crystal; space group; case; method; remark; result; experiment
Ti2Si3C5; P3m1; -; WC; doubtful; harmonic mean of the directional hole effective masses 0.869 mₑ; -
Mn2CaAs2; P-3m1; (0001) in-plane biaxial strain of -1%; SevenNet-0 (machine-learned potential); -; volume per atom 19.1 A^3/atom; -
Cr4AlCuS8; F-43m; -; DFT (PBE); -; volume per atom 17.7 A^3/atom; -
La2NiP2Se; P-6m2; -; DFT (LDA); doubtful: it includes the strain energy of another functional's geometry; ΔHf -0.64 eV atom⁻¹; -
WHfEuKO6; F-43m; under 6 GPa pressure; TPSS; -; maximum site-projected spin moment 6.414 μB; -
Ga2SeS; -; sheet; DFT (r2SCAN); doubtful; VBM depth below vacuum 6.34 eV; -
Al3Ag2Co; P3m1; uniaxial [1-100] strain of -3%; DFT (PBE); -; average lateral strain 1.147 %; -
HfSnGe2; R3m; -; vdW-DF2; doubtful; N(E) within ~0.2 eV of EF 0.133 states/eV per atom; -
MnO (manganese monoxide); R-3m; uniaxial [11-20] strain of +2%; DFT (PBEsol); -; volume per atom 10.5 A^3/atom; unstrained MnO (Fm-3m): volume = 10.96 Å³/atom (diffraction)
Al4HfZrC5; R3m; +2% biaxial strain in the (0001) plane; DFT (r2SCAN); -; calculated Eg 0.00 eV; -
InAs (indium(III) arsenide); -; uniaxial [001] strain of -2%; DFT (r2SCAN); -; "total energy per atom referenced to zero strain 1.749 meV per atom; uniaxial stress σ (positive in tension) -0.961 GPa"; -
Cd2SSe; P63mc; lattice parameters set to Hg2SSe values; LAK; -; calculated min. direct gap 1.456 eV; -